DFT results

formula & symmetry & system & functional & remark & result & lab value \\
\hline
ordered K₁.₅Na₀.₅Se & P4̄m2, No. 115 & - & PBE & doubtful & orientationally averaged effective hole mass (harmonic average) 3.151 m_0 & - \\
YTaBr₅Cl₃ & P1, No. 1 & - & LDA & doubtful & orientationally averaged effective hole mass (harmonic average) 1.645 m_0 & - \\
CsKNaAlH₆ & F4̄3m, No. 216 & - & LDA & - & orientationally averaged effective hole mass (harmonic average) 0.351 m_0; G_VRH 19.40 GPa; VRH Young's modulus 49.03 GPa; highest zone-center phonon frequency of the computed cell 1530 cm⁻¹; ΔE_mix vs. Fm3̄m Cs₂NaAlH₆ and Fm3̄m K₂NaAlH₆ 14.26 meV/atom; Hill-averaged Poisson ratio 0.264 & - \\
InAl2Ga3N6 & Cm & - & PBE & - & orientationally averaged effective hole mass (harmonic average) 0.602 m_0; ΔE_mix vs. Cm InGa₅N₆ and Cm InAl₅N₆ -2.007 meV/atom & - \\
Cs₃HF₂ & Immm, No. 71 & - & r2SCAN & doubtful & orientationally averaged effective hole mass (harmonic average) 1.832 m_0 & - \\
ordered In₀.₅Ga₀.₅Al₂BP₄ & Pm, No. 6 & - & PBEsol & - & orientationally averaged effective hole mass (harmonic average) 0.286 m_0 & - \\
ordered MgSn₀.₅Si₀.₅P₂ & I4̄, No. 82 & - & PBE+D3 & - & orientationally averaged effective hole mass (harmonic average) 0.388 m_0; highest zone-center phonon frequency of the computed cell 462.5 cm⁻¹; ΔE_mix vs. I4̄2d MgSiP₂ and I4̄2d MgSnP₂ 4.029 meV/atom & - \\
ordered SnS₁.₅Se₀.₅ & Cm, No. 8 & isolated sheet, 2-layer & PBE+D3(BJ) & - & orientationally averaged effective hole mass (harmonic average) 0.452 m_0 & - \\
InGe₂NbO₈ & I4̄m2, No. 119 & - & mBJ & doubtful & orientationally averaged effective hole mass (harmonic average) 1.619 m_0 & - \\
AgHgTeI & Pmma, No. 51 & - & PBEsol & doubtful & orientationally averaged effective hole mass (harmonic average) 1.025 m_0 & - \\
zirconium(IV) selenide (ZrSe₂) & - & isolated sheet & GFN1-xTB (tight binding) & - & orientationally averaged effective hole mass (harmonic average) 0.396 m_0 & - \\
CdPSe3 & R-3 & - & LDA & - & orientationally averaged effective hole mass (harmonic average) 0.914 m_0 & - \\
LaBiAl₂O₆ & P4/mmm, No. 123 & - & r2SCAN & - & orientationally averaged effective hole mass (harmonic average) 1.156 m_0; ΔE_mix vs. Pm3̄m LaAlO₃ and Pm3̄m BiAlO₃ -2.651 meV/atom & - \\
Y₂ScAlO₆ & R3̄, No. 148 & - & LDA & - & orientationally averaged effective hole mass (harmonic average) 0.959 m_0 & - \\
CdTeMoO₆ & P4̄2₁m, No. 113 & isolated sheet, number of layers: 1 & TPSS & doubtful & orientationally averaged effective hole mass (harmonic average) 7.846 m_0 & - \\
Ga6PN5 & Cm & - & PBEsol & doubtful & orientationally averaged effective hole mass (harmonic average) 0.309 m_0 & - \\
W3MoS8 & Cm & - & PBE+D3(BJ) & - & orientationally averaged effective hole mass (harmonic average) 0.645 m_0 & - \\
ordered Mg₀.₂Zn₀.₈S & I4̄, No. 82 & - & PBEsol & - & orientationally averaged effective hole mass (harmonic average) 0.409 m_0 & - \\
CaMg₃Se₄ & Pm3̄m, No. 221 & - & PBEsol & - & orientationally averaged effective hole mass (harmonic average) 0.320 m_0; G_VRH 40.08 GPa; VRH Young's modulus 98.58 GPa; highest zone-center phonon frequency of the computed cell 264.3 cm⁻¹; ΔE_mix vs. Fm3̄m MgSe and Fm3̄m CaSe 47.86 meV/atom; Hill-averaged Poisson ratio 0.230 & - \\
CsZnBr₃ & P6₃/mmc, No. 194 & - & PBEsol & doubtful & orientationally averaged effective hole mass (harmonic average) 1.032 m_0 & - \\
Mo₃S₄SeTe & Cm, No. 8 & - & r2SCAN+D3(BJ) & - & orientationally averaged effective hole mass (harmonic average) 0.912 m_0 & - \\
BiSbP₂O₈ & Pm, No. 6 & - & r2SCAN+D4 & - & orientationally averaged effective hole mass (harmonic average) 0.874 m_0 & - \\
ordered Mg₀.₄Zn₀.₆O & Cm, No. 8 & - & mBJ & doubtful & orientationally averaged effective hole mass (harmonic average) 1.299 m_0 & - \\
Y3ScHfZrO10 & Cm & - & r2SCAN & - & orientationally averaged effective hole mass (harmonic average) 1.811 m_0; ΔE_mix vs. Amm2 Y₄HfZrO₁₀ and Amm2 Sc₄HfZrO₁₀ 14.90 meV/atom & - \\
β-AlGaO₃ & C2/m, No. 12 & - & BLYP & - & orientationally averaged effective hole mass (harmonic average) 4.059 m_0 & - \\
SnSi₂Ge₃ & Imm2, No. 44 & - & PBEsol & doubtful: the gap is so narrow that the bands may be inverted & orientationally averaged effective hole mass (harmonic average) 0.082 m_0 & - \\
ordered HfTi₂Si₀.₅Ge₀.₅O₈ & I222, No. 23 & - & PBE & doubtful & orientationally averaged effective hole mass (harmonic average) 2.027 m_0 & - \\
2H ε-gallium monoselenide & - & - & PBE+D3 & - & orientationally averaged effective hole mass (harmonic average) 0.195 m_0 & hole mass 1.1 m_e (epsilon (AB stacking), in the basal plane, 85 K, ARPES) \\
Ga₄Al₂P₃As₃ & Cm, No. 8 & - & SCAN & - & orientationally averaged effective hole mass (harmonic average) 0.224 m_0 & - \\
ordered Cd₀.₂₅Hg₀.₂₅Zn₀.₅Se₀.₅S₀.₅ & Pm, No. 6 & - & PBEsol & - & orientationally averaged effective hole mass (harmonic average) 0.136 m_0; G_VRH 21.29 GPa; VRH Young's modulus 57.26 GPa; highest zone-center phonon frequency of the computed cell 296.8 cm⁻¹; ΔE_mix vs. Pm CdHgZn₂S₄ and Pm CdHgZn₂Se₄ 7.345 meV/atom & - \\
BiSbSTe₂ & R3m, No. 160 & - & PBE+D3(BJ) & - & orientationally averaged effective hole mass (harmonic average) 0.165 m_0; G_VRH 24.04 GPa; VRH Young's modulus 60.16 GPa; elastic stiffness constant C11 81.17 GPa; elastic stiffness constant C12 25.84 GPa & - \\
scandium orthoaluminate (ScAlO₃) & R3c, No. 161 & - & PBEsol & - & orientationally averaged effective hole mass (harmonic average) 1.088 m_0; G_VRH 103.3 GPa; VRH Young's modulus 262.3 GPa; elastic stiffness constant C11 383.4 GPa; elastic stiffness constant C12 178.1 GPa; elastic stiffness constant C13 99.48 GPa & ScAlO3 (perovskite, Pnma): shear modulus 140 GPa (isotropic aggregate) \\